First-principles data

compound  symmetry  case  method  remark  result  measured
ScN (scandium nitride)  Fm-3m, cubic  9 GPa  PBE  -  calculated VBM–CBM gap 0.0 eV  ScN (Fm-3m) at ambient pressure: band gap 0.9 eV
Ba2FeNbO6 (barium iron niobate)  P4/mmm, tetragonal  -2% (110) biaxial strain  PBEsol  not the ground state  density of states N(E) averaged over approximately E_F ± 0.2 eV 0.270 states/eV per atom; spin polarization around the Fermi energy -36.09 %; maximum atom-resolved spin moment 3.166 μ_B; E(ε) − E(0) 9.214 meV/atom; avg. in-plane stress (+ = tension) -5.533 GPa  -
In2AlGaN4  P3m1, trigonal  uniaxial strain ε = +0.8% along [11-20]  PBEsol  -  effective mass of electrons 0.10 m_e  -
TiNiZn2  P4/mmm  -  PBEsol  -  mean atomic volume 13 Å³ per atom  -
Ni3B (trinickel boride)  Pnma, orthorhombic  6 GPa  SCAN  -  density of states N(E) averaged over approximately E_F ± 0.4 eV 0.816 states/eV per atom  -
ZrNbCN  R3m, rhombohedral  -  PBEsol  -  mean atomic volume 11 Å³ per atom  -
Li8SrMgB4O12  P2/m, monoclinic  -  PBE  -  hole conductivity effective mass (directional harmonic mean) 5.935 m_e  -
CaTi2S4  Imma, orthorhombic  -  PET-OMat-S (machine-learned potential)  -  bulk elastic modulus 72 GPa  -
GdZnTl  P63/mmc  -  MACE-MPA-0 (machine-learned potential)  -  lowest optical-branch frequency at the BZ center (negative for an imaginary mode) -61.27 cm^-1  -
HfSnP2I2  Pm  -2% biaxial strain in the (100) plane  optB88-vdW  -  mean atomic volume 30 Å³ per atom  -
Ti4CN3  Cmmm, orthorhombic  -1% (001) biaxial strain  r2SCAN+rVV10  -  density of states N(E) averaged over approximately E_F ± 0.2 eV 0.353 states/eV per atom  -
Ni6MoSi6  P6/mmm, hexagonal  +2.4% (0001) biaxial strain  PBE  -  lowest optical-branch frequency at the BZ center (negative for an imaginary mode) -80.49 cm^-1  -
As8Se9  R-3m, rhombohedral  lattice fixed to that of As8Te9  PBE+D3(BJ)  -  calculated VBM–CBM gap 0.0 eV  -
AuO2 (gold dioxide)  I4_1/amd, tetragonal  -  r2SCAN  doubtful: it includes the strain energy of another functional's geometry  relative total energy (Cmcm phase taken as zero) 30.75 meV/atom  -
SnGeSeTe  -  freestanding sheet, +1.6% uniaxial strain along the shortest lattice vector, other dimensions fixed  HSE06@PBE  doubtful  ionisation energy 4.1 eV  -
CsHgBr3  Amm2, orthorhombic  0.5 GPa  PBE  -  crystallographic density D_x 5.320 g/cc; mean nearest-neighbour distance 3.017 Å; minimum distance from Hg to any other atom 2.821 Å  -
NbSSe  -  sheet  r2SCAN  -  density of states N(E) averaged over approximately E_F ± 0.2 eV 0.880 states/eV per atom  -
ScBi2AlO6  R3, rhombohedral  +3% (0001) biaxial strain  SCAN  -  mean atomic volume 13 Å³ per atom  -
NaMnP  P4/nmm, tetragonal  -0.5% (100) biaxial strain  PBEsol  -  density of states N(E) averaged over approximately E_F ± 0.2 eV 0.522 states/eV per atom; spin polarization around the Fermi energy -35.84 %; maximum atom-resolved spin moment 1.299 μ_B; E(ε) − E(0) 0.117 meV/atom; avg. in-plane stress (+ = tension) -0.285 GPa  unstrained NaMnP (P4/nmm): ordered moment 3.63 μB (for Mn, at 15 K, by neutron diffraction)
HfZrO4  P-4m2  -  GW (G0W0@PBEsol)  -  calculated VBM–CBM gap 6.0 eV  -
cubic perovskite lead titanate  -  Pmmm initial structure  r2SCAN  -  enthalpy of formation -2.6 eV per atom  PbTiO3 (macedonite, P4mm): formation enthalpy -1198.7 kJ/mol, or -2.4847 eV/atom (298.15 K)
Fe2Co3Ni3  P-4m2, tetragonal  -2.4% (001) biaxial strain  revPBE  -  magnetic moment 1.5 μB/atom  -
Bi4P3Cl3  C2/m, monoclinic  -  PBE+D3(BJ)  -  density of states N(E) averaged over approximately E_F ± 0.2 eV 0.290 states/eV per atom  -
Hf3TiO8  P2/m  at 1.5 GPa  r2SCANh  -  calculated smallest direct gap 3.659 eV  -
TaWMo2C4  P-6m2  +3% uniaxial strain along [1-100], other dimensions held  PET-OMat-S (machine-learned potential)  -  E(ε) − E(0) 11.74 meV/atom; stress along the uniaxial loading direction (positive for tension) 9.969 GPa  -
FeS  F-43m  -  PBEsol  -  magnetic moment 0.2 μB/atom  -
WCoCuAl  P4mm, tetragonal  uniaxial strain ε = +2% along [100]  LDA  -  density of states N(E) averaged over approximately E_F ± 0.2 eV 0.579 states/eV per atom; mean Fermi speed 3.518 10⁵ m/s  -
CdSiSeTe2  R3m, rhombohedral  -3.6% (0001) biaxial strain  LDA  doubtful: the k-mesh, or the interpolation on it, may be too coarse  density of states N(E) averaged over approximately E_F ± 0.2 eV 0.374 states/eV per atom  -
Cs2AlGaS4  C2, monoclinic  +2.4% (001) biaxial strain  rev-vdW-DF2  -  effective mass of electrons 0.36 m_e  -
Pt3CoAl4  R3, rhombohedral  -  PET-OMat-S (machine-learned potential)  -  lowest optical-branch frequency at the BZ center (negative for an imaginary mode) 92.75 cm^-1  -
WMoSi4  P2, monoclinic  +3% (001) biaxial strain  PBE  doubtful: it includes the strain energy of another functional's geometry  E(ε) − E(0) 11.49 meV/atom  -
MgSiO3  Ibam  -  PBE+D4+U  -  hole conductivity effective mass (directional harmonic mean) 2.198 m_e  -